Computed values

According to GGA-PBEsol, In substituting for Ga in Ca3GaO [Pm-3m] (1 in 8) has an energy of substitution of -0.2 eV.
According to r²SCAN, the (100) surface of Ga3Mn [#136] (6.2 Å film) has a net magnetization of 0.8 Bohr magnetons per atom.
According to r²SCAN, neutral V_Sn (site 2 of 2) in HgSn2MgTe4 [#10] (32-atom cell) has an electronic DOS in a window of about ±0.4 eV centered on the Fermi energy of 0.249 states/eV per atom.
At the GGA-PBEsol level, LaYAgZn [F-43m] shows an electronic DOS in a window of about ±0.4 eV centered on the Fermi energy of 1.028 states/eV per atom.
According to r²SCAN, the (010) surface of Hg2CdS2Se [#36] (3.6 Å film) has an E_vac − E_CBM of 4.2 eV.
At the GGA-PBEsol level, SrPt4Sb6 [C2/c] shows a ΔH_f of -0.6 eV/atom.
According to HSE, the (100) surface of NiBa2B2O6 [#12] (12.3 Å film) has an ionisation energy of 4.9 eV.
According to LDA, the (001) surface of FePt2 [I41/amd] (11.5 Å film) has a net magnetization of 1.3 Bohr magnetons per atom.
At the r2SCAN+rVV10 level, neutral V_Br (site 2 of 2) in Sr2NaKBr6 [#146] (30-atom cell) shows a net μ_spin per cell of 1 μ_B and a maximum local spin moment of 0.059 μ_B.
At the SevenNet-l3i5 (machine-learned potential) level, Er substituting for Ag in L12 Pt3Ag [Pm-3m] (1 in 8) shows an energy of substitution of -4.7 eV.
According to HSE, ZrTa4C3 [P63/mmc] (remark: doubtful: it includes the strain energy of another functional's geometry) has a ΔH_f of -0.6 eV/atom.
At the HSE06+D3 level, Zr4I8BrCl3 [#8] shows a density of 4.238 g cm⁻³, a mean NN distance of 2.727 angstrom, a lattice parameter along the a axis of 14.68 angstrom, a lattice parameter b of 12.93 angstrom, a lattice constant c of 7.529 angstrom and a lattice angle β of the conventional cell of 120.8 deg.
According to HSE, Al4PAs3 [#6] has a calculated largest eigenvalue gap in the neighborhood of the Fermi level of 2.343 eV and a calculated ε(lowest unoccupied) − ε(highest occupied) of 2.343 eV.
According to MACE-MPA-0 (machine-learned potential), Pt2FeW [#139] has a ΔH_f of -0.2 eV/atom.
At the r²SCAN level, the (10-10) surface of GaNi2La [#194] (3.6 Å film) shows an electronic DOS in a window of about ±0.2 eV centered on the Fermi energy of 0.796 states/eV per atom.
According to HSE, In_Si in Ni2ZrSi2 [#139] (1 in 10) has an energy of substitution of 2.5 eV.
According to GGA-PBEsol, the (101) surface of MnFeAl4 [P4/mmm] (8.5 Å film) (remark: doubtful) has a surface energy of 2.3 J/m².
At the TM level, the (001) surface of Ag3Au [#63] (7.1 Å film) (remark: doubtful: the k-mesh, or the interpolation on it, may be too coarse) shows an electronic DOS in a window of about ±0.2 eV centered on the Fermi energy of 0.544 states/eV per atom.
According to GGA-PBEsol, scrutinyite (PbO2) has a lattice parameter along the a axis of 5.066 angstrom, a lattice parameter b of 5.932 angstrom and a lattice constant c of 5.478 angstrom. When PbO2 (Pbcn) is measured, a = 4.947, b = 5.951, c = 5.497 Å (diffraction, on the paper's own axes).
According to r2SCAN+D3(BJ), a two-dimensional structure of AuHS [#39] (2 layers) has a calculated band gap E_g of 1.9 eV.
According to r2SCAN+rVV10, neutral H_i in CoVSi [#166] (24-atom cell) has a calculated ε(lowest unoccupied) − ε(highest occupied) of 0.063 eV.
According to r2SCAN+SOC, the (100) surface of SnIn5Au3 [#44] (9.2 Å film) (remark: doubtful: it includes the strain energy of another functional's geometry) has a surface energy of 0.7 J/m².
According to r²SCAN, neutral V_N (site 3 of 7) in Al2InSc4N7 [#8] (42-atom cell) has a calculated largest eigenvalue gap in the neighborhood of the Fermi level of 0.806 eV and a calculated ε(lowest unoccupied) − ε(highest occupied) of 0.000 eV.
According to SCAN, Ru2SrBaO6 [#44] (remark: doubtful) has a ΔH_f of -2.0 eV/atom.